Calculated properties

WV2O6 in P42/mnm was studied in PBE+U, where its volume equals 11 Å^3/atom. Experiment gives it a volume of 10.54 Å³/atom (diffraction).
ε-FeSi-type nickel monosilicide (under uniaxial strain of -1.5% in the [111] direction) was studied in PBE, where its volume equals 11 Å^3/atom. When unstrained NiSi (Pnma) is measured, the volume is 12.15 Å³/atom (diffraction).
Fe₃Pd in P-3m1, No. 164 was studied in EAM (force field), where its volume equals 13 Å^3/atom. Experimentally, Fe3Pd (Pm-3m) has a volume of 13.91 Å³/atom (diffraction).
Within r²SCAN, MgCd₂ZnTe₄ in Pmmm, No. 47 (at 3 gigapascals) is found to have a volume of 25 Å^3/atom.
Within SevenNet-0 (machine-learned potential), ordered Sn₀.₅Si₀.₅O₂ in Cmmm, No. 65 (biaxially strained by -2% in the (001) plane) is found to have a volume of 10 Å^3/atom.
Within PET-MAD-S 1.6 (machine-learned potential), Ti₄V₃MoN₄ in Pmm2, No. 25 (biaxially strained by -3% in the (010) plane) is found to have a volume of 11 Å^3/atom.
Fe₅Pt₃Ni₂ in P4/mmm, No. 123 (biaxially strained by -4.5% in the (100) plane) was studied in PBEsol, where its volume equals 12 Å^3/atom.
BaCuZrO₄ in I4mm, No. 107 (at 2 gigapascals) was studied in PBEsol, where its volume equals 13 Å^3/atom.
Se in Pm-3m was studied in PBEsol, where its volume equals 22 Å^3/atom. When Se (P21/c) is measured, the volume is 30.13 Å³/atom (diffraction).
KScSn2O6 in Pmm2 was studied in PBE, where its volume equals 14 Å^3/atom.
Within PET-OMat-S+D3(BJ) (machine-learned potential), ZrGeTe in P4/nmm, No. 129 (under uniaxial strain of -2.4% in the [001] direction) is found to have a volume of 21 Å^3/atom. Measurements on unstrained ZrGeTe (P4/nmm) find a volume of 21.42 Å³/atom (diffraction).
MoSTe in R3m, No. 160 (at 2 gigapascals) was studied in PBE+D2, where its volume equals 20 Å^3/atom.